DFT results

1. orthorhombic Hg1 Na1 O4 V1 in No. 74, compare: mixture: LDA against the same mixture relaxed again formation energy with respect to competing phases (LDA) -7 meV per atom
2. bytízite (Cu3SbSe3): HSE06+D3 calculated E_g (direct) 1.67 eV, calculated band gap including spin-orbit coupling 1.32 eV, ρ 6.65 g/cc, formation energy ΔE_cp relative to the most competing phases 5 meV per atom; vs lab value: optical gap = 0.95 eV (roughly, from a Tauc plot for an indirect gap, at room temperature, by optical absorption, on a powder)
3. orthorhombic Lu1 Ni1(150) slab in No. 63, spin-unpolarized: r2SCAN surface energy σ 1.43 J m⁻²
4. rhombohedral Cu1 O6 W2 in No. 155: r2SCAN compression modulus 184 GPa
5. La2NiBi in Pnma: r2SCAN+rVV10 formation energy from the elements -0.79 eV per atom
6. monoclinic Ni1 Pt3 Si4(210) slab in No. 11, spin-unpolarized: r2SCAN surface energy σ 1.42 J m⁻²
7. SrLaCrO4 in I4mm: r2SCAN+U formation energy from the elements -3.18 eV per atom
8. hexagonal B4 Ga2 Ti3 in No. 187: r2SCAN ρ 5.21 g/cc, formation energy ΔE_cp relative to the most competing phases 80 meV per atom, cohesive energy of the solid 5.77 eV per atom, total density of states (TDOS) at E_F 0.40 per eV per atom
9. orthorhombic Be6 Ni5 in No. 71: r2SCAN ρ 5.73 g/cc, formation energy ΔE_cp relative to the most competing phases 104 meV per atom, cohesive energy of the solid 4.52 eV per atom, total density of states (TDOS) at E_F 0.31 per eV per atom
10. tetragonal Ba1 F1 Li1 Te1 in No. 129: the study of doping limits (r2SCAN, against HSE06's band edges) n-type doping limit below the conduction band minimum -0.05 eV
11. monoclinic As1 Cs1 S3 in No. 12: HSE06 calculated energy band gap 2.33 eV
12. tetragonal O4 Sc1 Ta1 in No. 109: r2SCAN volume 11.9 Å³ per atom
13. orthorhombic Cd1 Mn1 O7 Sn2 in No. 63: r2SCAN magnetization M 0.00 μ_B/atom
14. trigonal Ge7 Hf10(10-12) slab in No. 162: r2SCAN surface energy σ 1.84 J m⁻²
15. tetragonal O2 Pb1 in No. 141: r2SCAN volume 16.0 Å³ per atom; vs lab value: O2 Pb1 (P42/mnm): volume = 13.87 Å³/atom (diffraction)
16. rhombohedral Ba3 Mo2 O9 in No. 167: r2SCAN+U calculated energy band gap 3.18 eV
17. tetragonal Al5 As1 Ba4 O12 Si1 in No. 82, nitrogen-for-oxygen substitution (N_O): the study of a defect (r2SCAN, against HSE06's band edges, with one trapped carrier's self-interaction removed) defect formation energy (DFE) with E_F at the center of the band gap, under defect-favoring growth conditions 0.39 eV
18. tetragonal Ge3 O8 Si1 in No. 113: r2SCAN magnetization M 0.00 μ_B/atom
19. EuGa14SiAs16 in I-42m, (110) surface: r2SCAN surface energy σ 0.61 J m⁻²
20. TlFe7Mo12O48 in P1: r2SCAN+U (remark: the magnetic order is undecided) magnetization M 0.07 μ_B/atom
21. ZnBeAlPN4 in Pna21, (310) surface: r2SCAN surface energy σ 1.88 J m⁻²
22. orthorhombic Al18 As1 N17 in No. 42: r2SCANh calculated energy band gap 2.32 eV
23. triclinic N5 Ti4(001) slab in No. 2: r2SCAN WF 3.81 eV
24. triclinic As24 Ge16 Mn1 P8 Zn15 in No. 1: HSEsol ρ 5.09 g/cc, formation energy ΔE_cp relative to the most competing phases 5 meV per atom